First-principles data

With PET-MAD-S 1.6 (machine-learned potential), we obtain for NbIr3Al2 in P4/mmm an arithmetic mean of the Voigt and Reuss shear moduli of 123.4 GPa, a VRH-averaged elastic modulus E of 312.2 GPa, a single-crystal elastic constant C11 of 402.0 GPa, a single-crystal elastic constant C12 of 120.8 GPa, a single-crystal elastic constant C13 of 149.8 GPa and a single-crystal elastic constant C33 of 350.6 GPa. When unstrained PtF4 (Fdd2) is measured, the density is 7.08 g/cm³. With GGA-PBEsol, we obtain for platinum tetrafluoride (PtF4) in I41md (-0.75% uniaxial strain along [110]) a lattice constant a of 6.649 Å, a lattice parameter c of 5.823 Å, a theoretical density of 6.995 g/cm^3, a ⟨d_NN⟩ of 1.909 Å, a min. F–1NN distance of 1.869 Å and a longest F–X distance (X = first-shell neighbor) of 2.039 Å. When WO3 (P21/c) is measured, the density is 7.16 g/cm³ (specific gravity). With r²SCAN, we obtain for tungsten trioxide (WO3) in P6/mmm a lattice constant a of 3.604 Å, a lattice parameter c of 3.772 Å, a theoretical density of 9.074 g/cm^3 and a ⟨d_NN⟩ of 1.983 Å. Calculations on NbRb3Se2Te2 in Fmm2 with optB88-vdW yield a hole effective mass m_h* harmonically averaged over directions of 0.886 m_0. With r2SCAN+D3(BJ), we obtain for coronene (C24H12) (remark: without LO-TO splitting) a highest phonon wavenumber at q = 0 (without LO–TO splitting) of 3196 cm-1. Calculations on MnInAl2 in I4/mmm with PBEsol+SOC yield a calculated energy gap of 0.00 eV. With r²SCAN, we obtain for CuFeBi in P4/nmm (-0.8% uniaxial strain along [001]) a volume per atom of 17.5 Å³/atom. With PET-OMat-S (machine-learned potential), we obtain for Cr2TiW2N5 in P3m1 a volume per atom of 9.5 Å³/atom. With WC, we obtain for FeMnSi2 in P4/mmm a DOS within ~0.2 eV of E_F of 0.764 states/eV per atom and an avg. Fermi velocity v_F of 3.303 10⁵ m/s. Calculations on O3ScV in P63/mmc with r²SCAN yield a volume per atom of 11.7 Å³/atom. Calculations on Al3Hf2Zr2 in P6/mmm (+1% biaxial strain in the (0001) plane) with GGA-PBEsol yield a DOS within ~0.2 eV of E_F of 0.524 states/eV per atom, a total energy per atom referenced to zero strain of 2.655 meV per atom and a mean in-plane stress (negative in compression) of 2.368 GPa. In experiments on MgTa2O6 (P42/mnm), the volume is 11.38 Å³/atom (diffraction). With r²SCAN, we obtain for trirutile-type magnesium tantalate a volume per atom of 11.4 Å³/atom. With PET-MAD-S 1.6 (machine-learned potential), we obtain for CSSc2 in R-3m a volume per atom of 15.3 Å³/atom. With r²SCAN, we obtain for CoIrNi6 in P4/mmm a theoretical density of 11.16 g/cm^3, a ⟨d_NN⟩ of 2.491 Å, a lattice constant a of 5.063 Å, a lattice parameter c of 3.500 Å and a ⟨d⟩ from the Ni site to its 12 NNs of 2.513 Å. With r²SCAN, we obtain for titanium monosilicide (TiSi) in Cmmm (remark: without LO-TO splitting) a highest phonon wavenumber at q = 0 (without LO–TO splitting) of 366 cm-1. With optB88-vdW, we obtain for Al2As3B2N in Amm2 a DOS within ~0.2 eV of E_F of 0.137 states/eV per atom.